Computed values

Tl3AsSe2S in Cm by PET-OMAD-S (machine-learned potential) -> ΔE_f -0.26 eV per atom
Pt3Fe2V(110) slab in No. 123, 7.6 Å thick film by DFT-PBEsol (remark: doubtful) -> net spin moment 0.92 μB/atom
Y2CuAs2 in P63/mmc, (11-20) surface, 8.1 Å film by DFT-PBEsol -> WF 3.67 eV
delafossite CuYO2 in No. 166, Ta on the Y site, 1 of 7 replaced by SevenNet-0 (machine-learned potential) -> substitution energy E_sub 1.75 eV
Ga2PdCaGe in No. 107, neutral Ca antisite on the Pd site, pure-element reservoirs, 25-atom supercell by r²SCAN+rVV10 -> defect formation enthalpy ΔH_f 2.71 eV
TiP2S6 in R3, neutral Li interstitial, 36-atom cell by r²SCAN+D3(BJ) -> displacement d_max of the most displaced host atom 0.094 Å
MoFeMn2O6 in No. 146 by vdW-DF-cx (remark: doubtful) -> N(E) within ~0.4 eV of E_F 0.627 states/eV per atom, near-E_F spin polarization -41.23 %, largest local magnetic moment (spin contribution) 3.609 Bohr magnetons; vs measured: ordered moment 3.8 μB (for Mn, 10 K, powder neutron diffraction)
YFe2AsP in Fmm2 by DFT-r2SCAN -> cell volume per atom 14.6 Å³/atom
ZnCa2NAs(100) slab in No. 11, 19.0 Å thick film by PBEsol+D3 -> ionisation energy 1.94 eV
CuIr4RuW2 in No. 156 by MACE-MPA-0 (machine-learned potential) -> lowest q = 0 optical phonon frequency ν_opt (minus sign if imaginary) 39.12 cm^-1
Ta2FeBa3O9 in No. 164 by PBEsol+DMFT -> maximum dynamically screened moment of a d shell in the paramagnetic state 3.826 Bohr magnetons, largest instantaneous d-shell magnetic moment 3.854 Bohr magnetons
GaAuNi2 in No. 123, Ge on the Ga site, 1 of 8 replaced by DFT-HSE06 -> substitution energy E_sub 0.47 eV
PtCu3La2Ge4 in No. 115 by DFT-PBEsol -> N(E) within ~0.4 eV of E_F 0.425 states/eV per atom
Pt3Rh in No. 139, Fe on the Rh site, 1 of 8 replaced by DFT-HSE06 -> N(E) within ~0.4 eV of E_F 0.573 states/eV per atom, near-E_F spin polarization -41.82 %, net spin magnetisation per cell 26.56 Bohr magnetons, largest local magnetic moment (spin contribution) 3.764 Bohr magnetons
Ta2Ti3C4(001) slab in No. 12, 19.6 Å thick film by vdW-DF-C09 -> theoretical band gap 0.00 eV
TiHf3S2Se6 in No. 12, 2D sheet, 1 ML by DFT-r2SCAN -> ionisation energy 5.80 eV
InGa2Te3 in C2/m by r²SCAN+D3(BJ) -> m_h* (harmonic average over directions) 0.422 mₑ
ScZrZn3, (010) film, about 13 Å thick (on the ordered crystal's own axes), with Lu for the outermost Sc by DFT-HSE06 -> theoretical band gap 0.00 eV
Mg3Y3Zn2Al in P-62m, (10-10) surface, 6.6 Å film by r²SCAN+SOC -> WF 3.16 eV
SrPdAl3 in I4mm, (100) surface, 6.5 Å film by optB88-vdW (remark: doubtful) -> N(E) within ~0.2 eV of E_F 0.503 states/eV per atom
Mg2Pd5Au5 in C2/m by DFT-r2SCAN -> ΔE_f -0.40 eV per atom
AlPtFeHf in No. 216, neutral Hf vacancy, 32-atom simulation cell by DFT-r2SCAN -> mean outward relaxation of the nearest neighbours around the defect -0.182 Å, displacement d_max of the most displaced host atom 0.386 Å
pyrite-type LiO2 by rev-vdW-DF2 -> N(E) within ~0.4 eV of E_F 1.214 states/eV per atom
Zn3Au2Nb in No. 123 by DFT-PBEsol -> N(E) within ~0.4 eV of E_F 0.402 states/eV per atom